First-principles data

1. α-tungsten monoboride, -3% biaxial strain in the (001) plane: PBE (remark: doubtful: the run may have ended in a false, metastable or unconverged electronic or spin state) density of electronic states g(E) within roughly 0.2 eV on either side of the Fermi level 0.272 states/eV per atom
2. Al₂Bi₂As₃Cl₃, 2D form: r2SCAN (remark: doubtful) CBM depth below vacuum 4.19 eV
3. SnMo₃Te₈, 2D form, -1.2% biaxial strain in its plane: LDA density of electronic states g(E) within roughly 0.2 eV on either side of the Fermi level 0.437 states/eV per atom
4. trigonal Ru₃Mo [No. 156], +3% uniaxial strain along [0001]: r2SCAN mean strain normal to the load axis -0.637 %
5. tetragonal GeSc₂Se₂Te₂ [No. 119]: PBEsol unit-cell edge length a 5.598 Å, c-axis lattice parameter 11.43 Å, density ρ 5.336 g/cc, mean NN distance 2.771 Å, minimum distance from Sc to its nearest neighbors 2.732 Å, longest Sc–X distance (X = first-shell neighbor) 2.821 Å
6. trigonal CdMgSe₂ [No. 156], P3m1 order with 12% unlike pairs: PBE density ρ 4.314 g/cc, mean NN distance 2.628 Å, unit-cell edge length a 4.320 Å, c-axis lattice parameter 28.07 Å
7. trigonal Al₁₀WNb [No. 149]: rVV10 (remark: doubtful) density of electronic states g(E) within roughly 0.4 eV on either side of the Fermi level 0.292 states/eV per atom
8. Na2BiSbO6 [R3], -0.5% biaxial strain in the (0001) plane: PBE energy relative to the unstrained structure 0.624 meV per atom, average in-plane stress (tensile positive) -1.166 GPa
9. tetragonal Ga₂FeTe₄ [No. 111]: PW91 density of electronic states g(E) within roughly 0.4 eV on either side of the Fermi level 0.380 states/eV per atom, maximum spin magnetic moment on a single atom 2.943 μB
10. karrooite (magnesium dititanate), at 5 GPa: MACE-MPA-0 (machine-learned potential) cell volume per atom 11.4 Å³ per atom; vs experiment: MgTi2O5 (Cmcm) at ambient pressure: volume 11.37 Å³/atom (diffraction)
11. Cd2Sn4S3Se3 [P2/m], +1% biaxial strain in the (100) plane: PBEsol calculated band gap E_g 0.00 eV
12. TaNb2AsO10 [P-4]: PET-OMat-S+D3(BJ) (machine-learned potential) bulk modulus B_0 49 GPa
13. tetragonal LiOH (lithium hydroxide) [No. 129], -2.4% uniaxial strain along [110]: PBEsol+D3(BJ) calculated minimum direct band gap 4.269 eV
14. triclinic Na₄TeO₅ [No. 2], at 8 GPa: PET-OMat-S+D3(BJ) (machine-learned potential) cell volume per atom 11.0 Å³ per atom; vs experiment: Na4TeO5 (P-1) at ambient pressure: volume 11.88 Å³/atom (diffraction)
15. orthorhombic Zn₅SSe₂Te₂ [No. 44], -2.4% uniaxial strain along [100]: CHGNet 0.3.0 (machine-learned potential) energy relative to the unstrained structure 1.422 meV per atom, uniaxial stress σ (positive in tension) -0.736 GPa
16. tetragonal Zn₈PdV₃ [No. 123]: MACE-MPA-0 (machine-learned potential) (remark: not the ground state) bulk modulus B_0 122 GPa
17. monoclinic V₂CaF₁₀ [No. 5]: r2SCAN net magnetization 0.00 μ_B/atom
18. BaSrZr2O6 [Fm-3m]: HSE06@PBE calculated minimum direct band gap 5.198 eV
19. orthorhombic ZrTa₂HfSi₄ [No. 25], +3% biaxial strain in the (001) plane: r2SCAN longest Hf–X distance (X = first-shell neighbor) 3.132 Å, strain perpendicular to the (001) plane -3.487 %
20. trigonal TaSi₄C₅ [No. 156]: PBEsol E_form -0.08 eV atom⁻¹
21. trigonal GaScN₂ [No. 156], +4.5% biaxial strain in the (11-20) plane: LDA (remark: doubtful) harmonic mean of the directional hole effective masses 0.878 mₑ
22. HfTiO4 [Pc], -1.5% uniaxial strain along [001]: LAK calculated minimum direct band gap 4.020 eV
23. orthorhombic Cd₂Mg₃O₅ [No. 71], on the lattice of Mg3Zn2O5: PBE mean NN distance 2.067 Å, mean bond length between the Cd site and its 6 nearest neighbours 2.249 Å
24. monoclinic YCl₃ (yttrium chloride) [No. 12]: MACE-MPA-0+D3(BJ) (machine-learned potential) cell volume per atom 30.4 Å³ per atom; vs experiment: volume 31.05 Å³/atom (diffraction)
25. ilmenite-type magnesium metastannate, at 2.5 GPa: r2SCAN unit-cell edge length a 5.245 Å, c-axis lattice parameter 13.99 Å, density ρ 5.709 g/cc, mean NN distance 2.032 Å, mean bond length between the Sn site and its 6 nearest neighbours 2.079 Å; vs experiment: MgSnO3 (rhombohedral, R-3) at ambient pressure: a = 5.234 Å
26. rhombohedral GaBNP [No. 160]: HSE06@PBE calculated minimum direct band gap 1.657 eV
27. HfReS2Se2 [P3m1], -1.5% biaxial strain in the (0001) plane: PBE+D3(BJ) unit-cell edge length a 3.379 Å, c-axis lattice parameter 12.11 Å, density ρ 8.137 g/cc, mean NN distance 2.497 Å, minimum distance from Hf to its nearest neighbors 2.509 Å, longest Hf–X distance (X = first-shell neighbor) 2.635 Å
28. SnHfS₂Se₂, 2D form, +1.5% uniaxial strain along a shortest lattice vector: MACE-MPA-0 (machine-learned potential) energy relative to the unstrained structure 1.702 meV per atom, in-plane uniaxial stress (+ tensile, − compressive) 0.872 N/m
29. orthorhombic PbAl₂O₄ (lead aluminate) [No. 40]: MS2 (remark: doubtful: it includes the strain energy of another functional's geometry) E_form -2.47 eV atom⁻¹
30. orthorhombic Rb₅Cl₃Br₂ [No. 71]: PET-OMat-S (machine-learned potential) cell volume per atom 39.9 Å³ per atom
31. Nb4AsP3 [C2], -3% biaxial strain in the (001) plane: LDA longest Nb–X distance (X = first-shell neighbor) 2.561 Å, strain perpendicular to the (001) plane 1.298 %
32. wurtzite cadmium sulfide [No. 186]: PBE+D3 (remark: without LO-TO splitting) highest-frequency Γ mode without LO–TO splitting 295 cm^-1; vs experiment: CdS (F-43m): highest zone-centre phonon 246 cm⁻¹ (film, 4.1 nm, 100 K, in situ resonant Raman)